DFT results

| Crystal | Space group | Case | observed | Method | Remark | Result |
|---|---|---|---|---|---|---|
| tetragonal CsKF2 | P4/mmm | - | - | PBE | - | calculated E_gap 5.0 eV |
| M'-YTaO4 | P2/c | - | YTaO4 (C2/c): optical gap = 5.0 eV (single crystal, absorption edge from Tauc plots of polarized transmittance) | HSE06@PBE | - | calculated minimum direct band gap 6.385 eV |
| rhombohedral InGaSc2O6 | R3 | - | - | MACE-MPA-0 (machine-learned potential) | - | bulk elastic modulus 166 GPa |
| trigonal CdZn3S3Se | P3m1 | Mg on the Zn site (MgZn) (next to 4 S), under +3% of biaxial strain in the (0001) plane (on the ordered crystal's own axes), 1 in 12 | - | PBEsol | - | lattice parameter a 4.026 angstrom; c 12.71 angstrom; ⟨dNN⟩ (dopant site, 4-fold coordination) 2.474 angstrom; change in average atomic volume 0.421 % |
| SnGeSeS | - | freestanding sheet | - | rev-vdW-DF2 | - | avg. NN distance rNN 2.562 angstrom; thickness t measured between outermost atomic centres 8.477 angstrom; lattice parameter a 3.928 angstrom; unit-cell edge length b 4.483 angstrom; average distance between Se and its 3 nearest neighbours 2.711 angstrom; average distance between S and its 3 nearest neighbours 2.561 angstrom |
| rhombohedral CdHgSSe | R3m | neutral Se monovacancy (VSe), 28-atom cell, from the pure elements | - | PBEsol | - | ΔEf 1.5 eV |
| SnSi5C4Ge2 | P3m1 | P substituting for Ge (3-fold site), 25% P | - | PBE+D3 | - | density of states within about 0.4 eV of the Fermi energy 0.234 states/eV per atom |
| orthorhombic Sr2CuO3(001) surface | Immm | 12.7 Å film | - | r²SCAN | doubtful | density of states within about 0.2 eV of the Fermi energy 0.118 states/eV per atom |
| NbWMo2S8 | P3m1 | neutral Mo vacancy (site 2 of 2), 36-atom cell, from the pure elements | - | rev-vdW-DF2 | doubtful: it includes the strain energy of another functional's geometry | ΔEf 6.8 eV |
| rhombohedral MgZnTe2 | R3m | neutral antisite Te on the Zn sublattice (TeZn) (site 2 of 2), 32-atom cell | - | r²SCAN | - | average displacement of first-nearest-neighbor atoms away from the defect site 0.283 angstrom; maximum change in position of a host atom 0.371 angstrom |
| tolbachite (CuCl2) | C2/m | sheet, 3 layers | - | PBE+D3(BJ) | - | avg. NN distance rNN 2.284 angstrom; thickness t measured between outermost atomic centres 14.24 angstrom; average interlayer distance d 5.744 angstrom |
| HfZrS4 | P-3m1 | neutral S vacancy (next to 3 Hf), 24-atom cell | - | SCAN | doubtful: the moment doesn't fit the electron count, so bands are partly filled on this k-mesh | total spin magnetic moment of the cell 1.444 μ_B; highest spin moment of any atom 0.216 μ_B |